Q: What does AM05 give for CoAgCu2 (space group Pmm2) (+1.6% uniaxial strain along [001], other dimensions held)?
A: The theoretical E_gap is 0.00 eV.

Task: estimate the DFT (r2SCAN) result for CuNiSe2 (copper nickel selenide) (space group P3m1) ((0001) plane strained biaxially by -1%).
Answer: theoretical E_gap 0.00 eV

Task: estimate the PBE0 result for B2NSb (space group P-6m2).
Answer: theoretical E_gap 0.00 eV

Task: estimate the DFT-LDA result for m-HfO2.
Answer: theoretical E_gap 3.98 eV
When it is measured, the band gap is 5.8 eV (monoclinic).

Task: estimate the PBE0 result for rock-salt SrTe (space group Fm-3m) ((111) plane strained biaxially by -2.4%).
Answer: theoretical E_gap 2.88 eV
When unstrained SrTe (Fm-3m) is measured, the smallest direct gap is 3.6 eV (optical spectroscopy).

Q: What does DFT (PBEsol) give for HfSnO4 (hafnium tin oxide) (space group P21) (in the unit cell of HfTiO4)?
A: The theoretical E_gap is 3.30 eV.

Task: estimate the DFT (r2SCAN) result for ThFe2 intermetallic (space group Fd-3m) (ferromagnetic order).
Answer: theoretical E_gap 0.00 eV

Task: estimate the DFT (PBE) result for BaSrZr2O6 (barium strontium zirconium oxide) (space group Fm-3m).
Answer: theoretical E_gap 3.12 eV

Q: What does optB88-vdW give for Zr3NbN4 (zirconium niobium nitride) (space group Cmmm)?
A: The theoretical E_gap is 0.00 eV.

Task: estimate the hybrid DFT (HSE06) result for a sheet of TiSn2Se6 (+1.5% uniaxial strain along a shortest lattice vector).
Answer: theoretical E_gap 0.70 eV

Q: What does WC give for WFe intermetallic (space group Cmmm) (uniaxial strain ε = +2% along [001])?
A: The theoretical E_gap is 0.00 eV.

Task: estimate the GW (G0W0 from PBE) result for KH (potassium hydride) (space group Fm-3m).
Answer: theoretical E_gap 6.10 eV